PBEsol gives 2H-silicon carbide (No. 186) (+0.8% (0001) biaxial strain) a lowest ω<sub>opt</sub>(Γ) (< 0 if imaginary) of 253.7 cm^-1, a Tr(κ<sub>L</sub>)/3 at room temperature of 425.1 W m-1 K-1, a κ<sub>lat</sub> ⊥ c at room temperature of 441.7 W m-1 K-1, a c-axis component of the lattice thermal conductivity tensor at room temperature of 391.8 W m-1 K-1 and a directionally averaged lattice thermal conductivity at room temperature without isotope scattering of 477.3 W m-1 K-1. In the lab, unstrained SiC (4H, P63mc) shows a thermal conductivity of 345 W/(m K) (single crystal, along c, 300 K, semi-insulating). In the lab, unstrained SiC (6H, P63mc) shows a thermal conductivity of 4.9 W/(cm K) (298 K) and a thermal conductivity of 490 W/(m K) (single crystal, in the basal plane, 300 K, high purity).
PBEsol gives anti-La2O3-type Mg<sub>3</sub>Sb<sub>2</sub> (-0.5% axial strain in the [11-20] direction) an average transverse strain of 0.163 %.
PBEsol gives MoNb2N3 (P-6m2) a volume per atom of 10.4 A^3/atom.
r2SCAN predicts that Pt (Fm-3m) (+3% biaxial strain in the (001) plane) has an electronic density of states near the Fermi level (within about 0.2 eV) of 1.679 states/eV per atom, an average Fermi velocity of 4.331 10⁵ m/s, a Drude ħω_p (rms average over x, y and z) of 8.838 eV, a basal-plane Drude plasma energy ħω_p of 8.816 eV, an intraband plasma energy for polarisation parallel to the c axis of 8.884 eV and a ρ<sub>0λ</sub> averaged over transport directions of 3.785 10⁻¹⁶ Ω m². Experiment gives unstrained Pt (Fm-3m) a plasma energy of 5.15 eV (Drude fit by eye to infrared optical constants) and a plasma energy of 5.1 eV.
revPBE predicts that Nb<sub>2</sub>AlC MAX phase (under an applied pressure of 6 GPa) has an electronic density of states near the Fermi level (within about 0.2 eV) of 0.374 states/eV per atom.
PBEsol gives layered LiRhO<sub>2</sub> (No. 166) (-0.8% axial strain in the [11-20] direction) a c of 13.94 Å, a ρ of 6.319 g/cm^3, an average nearest-neighbor distance ⟨d<sub>NN</sub>⟩ of 2.077 Å, a distance from rhodium to the closest atom in its first coordination shell of 2.052 Å, a longest Rh bond length in the first coordination shell of 2.054 Å and an average transverse strain of 0.281 %. As measured, unstrained LiRhO2 (R-3m) has a = 3.018, c = 14.2 Å (powder).
r2SCAN predicts that rutile ruthenium dioxide (+0.75% axial strain in the [110] direction) has a theoretical E<sub>g</sub> of 0.00 eV. Experimentally, unstrained RuO2 (rutile, P42/mnm) has a band gap of 0 eV (metallic, no gap).
PET-MAD-S 1.6 (machine-learned potential) gives zinc-blende aluminum phosphide (-3% (001) biaxial strain) a ΔE vs. the undeformed cell of 15.58 meV per atom and a half-trace of the in-plane stress tensor (compression negative) of -4.233 GPa.
r2SCAN gives tetragonal TiHfCAs (No. 123) an elastic stiffness constant C<sub>13</sub> of 55.01 GPa, an elastic stiffness constant C<sub>33</sub> of 442.4 GPa, an elastic stiffness constant C<sub>44</sub> of 81.12 GPa, a Poisson's ratio from the Hill-averaged bulk and shear moduli of 0.227, a v<sub>L</sub> (polycrystal) of 6.011 km/s and an aggregate shear-wave velocity V<sub>S</sub> of 3.572 km/s.
PET-MAD-S 1.6 (machine-learned potential) predicts that rock-salt HfC (Fm-3m) (+1.5% shear strain between [001] and [110]) (remark: without LO-TO splitting) has an ω<sub>max</sub>(Γ) of 417 cm^-1.
LAK gives Cu3Au-type HfIr<sub>3</sub> a volume per atom of 15.7 A^3/atom. Experiment gives HfIr3 (Pm-3m) a volume of 15.13 Å³/atom (diffraction).
PET-OMat-S (machine-learned potential) predicts that TiCuAl (I4mm) has a formation energy from the elements of -0.30 eV per atom.